Simulation summary

Compound & Space group & System & Theory & Remark & Result & experiment \\
\hline
Sb2Se2Te & - & ultrathin sheet & r2SCAN+D4 & doubtful: it includes the strain energy of another functional's geometry & E_form -0.2 eV/atom & - \\
monoclinic BiSb (bismuth antimonide) & P2_1/m & (2,2) superlattice & PET-MAD-S 1.6 (machine-learned potential) & - & cell volume per atom 34 A^3/atom & - \\
tetragonal ordered Al0.5Ga0.5N & P-4m2 & (3,3) superlattice & PBEsol+D3(BJ) & - & effective mass of electrons 0.25 m0 & - \\
tetragonal NiPtCoMn & P4mm & - & r2SCAN+rVV10 & - & calculated band gap 0.0 eV & - \\
PbI2 & - & sheet, two layers, parallel, I over a deeper I & HSEsol & - & calculated min. direct gap 3.148 eV & - \\
GaSe (gallium selenide) & - & ultrathin sheet, parallel bilayer, Se-on-Se stacking & LDA & - & electron affinity χ 4.3 eV & - \\
trigonal LiGaSe2 (lithium gallium selenide) & P-3m1 & - & PET-OMAD-S+D3(BJ) (machine-learned potential) & - & elastic stiffness constant C44 20.16 GPa; highest zone-center phonon frequency of the computed cell 337.0 cm^-1; Poisson's ratio from the Hill-averaged bulk and shear moduli 0.303; vL (polycrystal) 4.026 km s⁻¹; transverse elastic wave velocity in the polycrystal 2.140 km s⁻¹; elastic-constant Debye temperature TD 271.6 K & - \\
orthorhombic Sn2NiCoCu4 & Amm2 & (1,1) superlattice & GGA-PBE & - & DOS within ~0.4 eV of EF 0.583 states/eV per atom & - \\
SbNbC2 & - & ultrathin sheet, two monolayers stacked with a 180° twist, antimony above carbon & PBE+D3(BJ) & - & cell length a 3.391 angstrom; mean NN distance 2.094 angstrom; separation of the outermost nuclei along the surface normal 10.92 angstrom; vertical separation of the two layer centers 7.251 angstrom & - \\
orthorhombic ordered Si0.5Sn0.25Ge0.25 & Pmm2 & (2,2) superlattice & GFN1-xTB (tight binding) & - & cell volume per atom 25 A^3/atom & - \\
ordered In0.5Ga0.5Se & - & ultrathin sheet, parallel bilayer, Se-on-Se stacking & LDA & doubtful & electron affinity χ 4.7 eV & - \\
HfZrTi2Ge4 & Pmm2 & 1 + 1 superlattice & TPSS & - & DOS within ~0.4 eV of EF 0.521 states/eV per atom & - \\
monoclinic MoWP2Sb2 & Cm & - & MACE-MPA-0 (machine-learned potential) & - & cell volume per atom 18 A^3/atom & - \\
trigonal Zn2PI & P3m1 & - & PBE+D3(BJ) & - & hole effective mass mh* harmonically averaged over directions 0.248 m0 & - \\
triclinic ZnMgSi2S6 & P1 & (2,2) superlattice & GGA-PBE & doubtful & effective mass of electrons 0.70 m0 & - \\
GaS & - & sheet, two layers, parallel, S over Ga & rev-vdW-DF2 & - & ionization energy 6.1 eV & - \\
MoSeTe & - & sheet & HSE & - & calculated min. direct gap 1.940 eV & - \\
orthorhombic ordered In0.25Ga0.75P & Pmm2 & - & GFN1-xTB (tight binding) & - & cell volume per atom 23 A^3/atom & - \\
tetragonal MgGeAsP & P-4 & (2,2) superlattice & MACE-MPA-0 (machine-learned potential) & - & cell volume per atom 24 A^3/atom & - \\
Bi2S3 (bismuth sulfide) & - & ultrathin sheet, bilayer, parallel stacking, S over Bi & HSE06@PBE & - & ionization energy 6.4 eV & - \\
tetragonal ordered Mg0.5Zn0.5O & P-4m2 & - & LDA & - & calculated band gap 2.0 eV & Mg0.5Zn0.5O (alloy, P63mc): band gap = 4.5 eV (film) \\
InYCl2 & - & ultrathin sheet, two monolayers stacked with a 180° twist, chlorine above indium & PBE+D3(BJ) & - & DOS within ~0.2 eV of EF 0.994 states/eV per atom; bilayer binding energy 0.253 J/m2 & - \\
ordered AlSe0.5S0.5 & - & ultrathin sheet, bilayer, parallel stacking, Se over Al & HSE & - & calculated band gap 2.5 eV & - \\
orthorhombic Zn2Cd2SeTe3 & Pmm2 & - & GGA-PBEsol & - & hole effective mass mh* harmonically averaged over directions 0.130 m0 & - \\
monoclinic SnZrS3Te & P2_1 & (4,4) superlattice & PET-OMAD-S (machine-learned potential) & - & E_form -0.6 eV/atom & - \\
trigonal PdNi & P-3m1 & (2,2) superlattice & MEAM (force field) & - & VRH shear modulus G 65.10 GPa; Young's modulus (Voigt–Reuss–Hill average) 174.9 GPa; Poisson's ratio from the Hill-averaged bulk and shear moduli 0.344; vL (polycrystal) 5.114 km s⁻¹; transverse elastic wave velocity in the polycrystal 2.496 km s⁻¹; elastic-constant Debye temperature TD 353.9 K & - \\
Nb2AsP & Imm2 & - & RPBE & - & DOS within ~0.4 eV of EF 0.320 states/eV per atom & - \\
hexagonal CdLiB2 & P-6m2 & (1,1) superlattice & GGA-PBE & - & calculated band gap 0.0 eV & - \\
Pt (platinum) & - & - & revPBE & - & DOS within ~0.4 eV of EF 1.567 states/eV per atom & - \\
cubic perovskite cesium cadmium bromide & - & - & PET-OMAD-S (machine-learned potential) & - & E_form -1.4 eV/atom & CsCdBr3 (P63/mmc): formation enthalpy = -743 kJ/mol (powder, 298.1 K, solution calorimetry) \\
rhombohedral RhPd & R-3m & (1,1) superlattice & GGA-PBEsol & - & calculated band gap 0.0 eV & - \\
orthorhombic VZrSiGe & Pmm2 & - & MACE-MPA-0 (machine-learned potential) & doubtful: it relaxed to a cell whose proportions differ from the given one's by over 8% & E_form -0.4 eV/atom & - \\